Computed values

Compound	Space group	System	Method	Result	observed
β-Ag2Te	P21/c	-	DFT (PBEsol)	lattice constant a 7.834 Å; b 4.400 Å; c 8.981 Å	a = 8.162, b = 4.467, c = 8.973 Å (monoclinic beta phase, P21/c setting, on the paper's own axes)
RuIr	P4/mmm	-	DFT (PBEsol)	lattice constant a 2.683 Å; c 3.805 Å	-
trigonal ordered Mg$_{0.5}$Zn$_{0.5}$O	P3m1, No. 156	H$_{\mathrm{O}}$ defect (next to 3 Mg and 1 Zn), 1 in 16	DFT (PBE)	lattice constant a 3.319 Å; c 10.49 Å; avg. dopant–NN distance (4 neighbors) 2.162 Å; relative change in volume per atom 1.826 %	-
hexagonal ordered W$_{0.5}$Mo$_{0.5}$Te$_2$	P-6m2, No. 187	As$_{\mathrm{Te}}$ defect (next to 3 W), 1 in 16	rev-vdW-DF2	lattice constant a 3.533 Å; c 13.81 Å; avg. dopant–NN distance (3 neighbors) 2.545 Å; relative change in volume per atom -2.127 %	-
monoclinic Na$_2$GaAlO$_4$	C2/m, No. 12	-	DFT (PBEsol)	lattice constant a 10.78 Å; b 2.931 Å; c 5.087 Å	-
cubic strontium chloride	-	Na$_{\mathrm{Sr}}$ defect, 1 in 16	r2SCAN meta-GGA	lattice constant a 6.986 Å; avg. dopant–NN distance (8 neighbors) 3.043 Å; relative change in volume per atom -0.356 %	-
Cu3Au-type Au$_3$Li	-	-	r2SCAN meta-GGA	lattice constant a 4.024 Å	a = 3.973 Å (diffraction)
orthorhombic MgCdZnO$_3$	Imm2, No. 44	-	DFT (PBEsol)	lattice constant a 3.331 Å; b 3.341 Å; c 14.22 Å	-